Compound & Space group & Case & Method & Remark & Result & experiment \\
\hline
Ta₂NbVO₁₀ & No. 6 & -1.6% biaxial strain in the (001) plane & PET-OMat-S (machine-learned potential) & - & energy difference ΔE with respect to the unstrained lattice 5.109 meV per atom; average in-plane normal stress (+ tensile, − compressive) -3.845 GPa & - \\
zinc-blende beryllium selenide & - & - & DFT-PBE & - & mean clamped-ion dielectric constant 6.011; static refractive index n(0) averaged over directions 2.452; double refraction (n_e − n_o) 0.000 & electronic permittivity = 6.1 \\
CrW₃C₂N₂ & No. 42 & +1.2% biaxial strain in the (001) plane & DFT-PBEsol & - & density of electronic states g(E) within roughly 0.2 eV on either side of the Fermi level 0.391 states/eV per atom; energy difference ΔE with respect to the unstrained lattice 7.814 meV per atom; average in-plane normal stress (+ tensile, − compressive) 10.59 GPa & - \\
Mg₃CdZn₂Te₆ & No. 156 & - & DFT-PBEsol & - & m_h* (harmonic average over directions) 0.340 mₑ & - \\
VSnS₄ & No. 10 & - & HSEsol & - & highest spin moment of any atom 1.130 Bohr magnetons & - \\
YSn3 & Pm-3m & - & DFT (LDA) & - & longitudinal sound speed in the polycrystalline material 3.647 km/s; transverse elastic wave velocity in the polycrystal 1.736 km/s; Debye temperature (elastic) 200.5 K & Debye temperature = 210 K (calorimetric) \\
ScInN2 & P3m1 & -1% biaxial strain in the (0001) plane & revPBE+D3(BJ)-ATM & - & energy difference ΔE with respect to the unstrained lattice 1.923 meV per atom; average in-plane normal stress (+ tensile, − compressive) -2.137 GPa & - \\
titanium mononitride & - & +0.5% uniaxial strain along [110] & PET-OMAD-S (machine-learned potential) & - & energy difference ΔE with respect to the unstrained lattice 0.274 meV per atom; applied uniaxial stress (σ > 0 for tension) 1.893 GPa & - \\
Pb₃SSeTe & No. 156 & - & DFT-r2SCAN & - & length of lattice vector a 4.404 Å; lattice constant c 10.78 Å; crystal density 7.890 g/cm3; mean nearest-neighbour (NN) spacing 3.075 Å & - \\
B2 YRh & - & -2.25% uniaxial strain along [001], other dimensions held & DFT-PBEsol & - & mean nearest-neighbour (NN) spacing 2.907 Å; shortest Y–X distance (X in the first shell) 2.907 Å; distance from Y to its farthest first-shell neighbor 2.907 Å & - \\
Ti2CSi & R-3m & +1.5% biaxial strain in the (10-10) plane, other dimensions held & RPBE & - & density of electronic states g(E) within roughly 0.2 eV on either side of the Fermi level 0.551 states/eV per atom; average band velocity magnitude at E_F 3.657 10⁵ m/s; energy difference ΔE with respect to the unstrained lattice 7.090 meV per atom; average in-plane normal stress (+ tensile, − compressive) 5.116 GPa & - \\
gallium(III) nitride & - & - & DFT-r2SCAN & without LO-TO splitting & highest phonon wavenumber at q = 0 (without LO–TO splitting) 695 1/cm & highest zone-centre phonon = 692 cm⁻¹ (300 K, inelastic x-ray scattering) \\